Q: What does r2SCAN+rVV10 give for OsC2 (Pmmn, #59) (remark: doubtful: it includes the strain energy of another functional's geometry)?
A: The formation energy is 1.00 eV/atom.

Q: What does GGA-PBEsol give for B2PSb (P-4m2, #115) (under an applied pressure of 2 GPa)?
A: The mean electron effective mass is 0.30 m_e.

Task: estimate the GGA-PBEsol result for layered LiRhO2 (+1.6% strain applied along the [11-20] axis).
Answer: lowest optical phonon at the zone centre (negative if imaginary) 112.9 cm⁻¹

Task: estimate the GGA-PBE result for Li3Au (Fm-3m) (+1.5% uniaxial strain along [001]).
Answer: theoretical band gap 0.00 eV

Task: estimate the GGA-PBEsol result for bcc V ((001) biaxial strain, ε = +0.5%).
Answer: resistivity times mean free path, ρλ (in the basal plane) 3.406 10⁻¹⁶ Ω m², resistivity times mean free path, ρλ (along c) 3.351 10⁻¹⁶ Ω m², energy relative to the unstrained cell 0.457 meV/atom and mean in-plane stress, positive in tension 1.221 GPa

Q: What does DFT-LDA give for Zr2Ni (I4/mcm, #140) (-1.2% strain applied along the [100] axis)?
A: The density of states within about 0.2 eV of the Fermi level is 1.015 states/eV per atom.

Q: What does GGA-PBEsol give for YZrB4 (Pmmm)?
A: The bulk modulus is 208 GPa.

Q: What does HSE06@PBE give for NaCl?
A: The theoretical smallest direct gap is 6.492 eV.
In experiments on it, the band gap is 8.6 eV (298 K).

Q: What does GGA-PBEsol give for hcp Ru (P63/mmc) (at 4.5 GPa)?
A: The bulk modulus is 371 GPa.
Measurements on Ru (hcp, P63/mmc) at ambient pressure find a bulk modulus of 320.8 GPa.

Q: What does GGA-PBEsol give for In2AlP3 (I-4m2, #119)?
A: The theoretical band gap is 1.26 eV.

Q: What does LAK give for rock-salt ScSb?
A: The density of states within about 0.4 eV of the Fermi level is 0.165 states/eV per atom.

Task: estimate the PET-OMat-S (machine-learned potential) result for HfPtSi (F-43m).
Answer: volume 18.8 Å³/atom
Experimentally, HfPtSi (Pnma) has a volume of 15.91 Å³/atom (diffraction).

Q: What does GGA-PBEsol give for HfRuPtSi2 (I-4m2, #119)?
A: The elastic constant C33 is 375.8 GPa, the elastic constant C44 is 72.28 GPa, the Drude plasma energy (mean over directions) is 5.002 eV, the Drude plasma energy (in the basal plane) is 4.388 eV, the Drude plasma energy (along c) is 6.045 eV and the resistivity times mean free path, ρλ (mean over directions) is 13.12 10⁻¹⁶ Ω m².

Task: estimate the PET-OMAD-S (machine-learned potential) result for wurtzite GaP (P63mc) (remark: without LO-TO splitting).
Answer: highest zone-center phonon frequency 355 cm-1
In the lab, GaP (zinc blende, F-43m) shows a highest zone-centre phonon of 367 cm⁻¹ (Raman spectroscopy).

Task: estimate the GGA-PBEsol result for MoB (P-6m2) (on the lattice of MoC) (remark: doubtful).
Answer: phonon-limited resistivity at 300 K 27.6 μΩ cm
In the lab, unstrained MoB (β, Cmcm) shows a resistivity of 25 μΩ cm (298 K).

Task: estimate the SCAN result for TaNbIr6 (Fm-3m, #225).
Answer: density of states within about 0.4 eV of the Fermi level 0.347 states/eV per atom

Task: estimate the PBEsol on HSE06 bands+SOC result for GaBP2 (R3m, #160).
Answer: electron mobility at 300 K (mean over directions) 486.4 cm²/(V s), electron mobility at 300 K (in the basal plane) 451.3 cm²/(V s), electron mobility at 300 K (along c) 556.5 cm²/(V s), electron mobility at 300 K (along the stress) 451.3 cm²/(V s), electron mobility at 300 K (across the stress, on average) 503.9 cm²/(V s) and hole mobility at 300 K (mean over directions) 566.7 cm²/(V s)

Q: What does GGA-PBEsol give for CuAl3 (I4/mmm)?
A: The phonon-limited resistivity at 300 K is 4.8 μΩ cm.

Q: What does HSE06@PBE give for Li2CN2 (I4/mmm, #139)?
A: The theoretical band gap is 4.83 eV.

Q: What does PET-OMAD-S (machine-learned potential) give for RuCoNiAl3 (P4mm, #99) (remark: without LO-TO splitting)?
A: The highest zone-center phonon frequency is 381 cm-1.

Q: What does GGA-PBEsol give for calcite-type ScBO3 (R-3c, #167)?
A: The volume is 10.0 Å³/atom.
Experimentally, it has a volume of 9.93 Å³/atom (diffraction).

Q: What does GW (G₀W₀@PBE) give for 3C-SiC?
A: The theoretical band gap is 2.22 eV.
In the lab, it shows a band gap of 2.2 eV (β (cubic, diamond-type)).

Q: What does PET-OMAD-S (machine-learned potential) give for RbKBr2 (P4/mmm)?
A: The bulk modulus is 14 GPa.

Task: estimate the PET-MAD-S 1.6 (machine-learned potential) result for B3N2P (I-4m2, #119).
Answer: formation energy -0.60 eV/atom